Calculated properties

Compound; Space group; Method; Volume [Å³ per atom]; experiment
PbAl₂SnO₆; R3; SevenNet-0 (machine-learned potential); 11.3; -
HfCl₄; P2/c; SevenNet-0+D3(BJ) (machine-learned potential); 26.6; volume 27.35 Å³/atom (diffraction)
B₂NAs; P1; GFN1-xTB (tight binding); 10.5; -
Mg₄CdO₅; Immm; GGA-PBE; 10.5; -
Cd₂TeSe; P4̄m2; GGA-PBE; 32.9; -
ZrSi2-type HfGe₂; -; CHGNet 0.3.0 (machine-learned potential); 18.2; volume 18.03 Å³/atom (diffraction)
MgCd₂HgSe₄; Pmm2; MACE-MPA-0 (machine-learned potential); 29.7; -
In₄AlGa₃P₈; P3m1; MACE-MPA-0 (machine-learned potential); 23.7; -
Al₂AsP; P4̄m2; PBE+D3(BJ); 21.5; -
HfZrO₄; Cmmm; PET-OMat-S (machine-learned potential); 12.9; -
HfNF; F4̄3m; GGA-PBEsol; 11.2; -
wurtzite CdSe; P63mc; GGA-PBE; 30.0; volume 28.05 Å³/atom (diffraction)
ScInO3; R32; GGA-PBE; 12.6; -
HfTiO₄; I4̄m2; GGA-PBE; 12.9; -
Pb₂HfSnO₆; Pmm2; r²SCAN; 14.0; -
fcc Ca; Fm-3m; PET-OMat-S (machine-learned potential); 42.1; volume 43.34 Å³/atom (diffraction)
Cd5S4Se; R3m; Stillinger-Weber (force field); 25.4; -
YSc3AlN5; Cm; LDA; 10.9; -
hexagonal close-packed Lu; -; GGA-PBE; 29.0; volume 29.50 Å³/atom (diffraction)
Zn₆As₃BrCl₂; P31m; PET-MAD-S 1.6 (machine-learned potential); 24.8; -
Sr₃GaN₃; P6₃/m; GGA-PBE; 19.5; volume 19.25 Å³/atom (235 K, diffraction)
frohbergite (FeTe₂); -; PET-MAD-S 1.6 (machine-learned potential); 21.2; volume 21.44 Å³/atom (diffraction)
Mg₃ZnS₄; Pm3̄m; GGA-PBEsol; 17.0; -
Zn₂TeS; P4̄m2; GGA-PBE; 24.6; -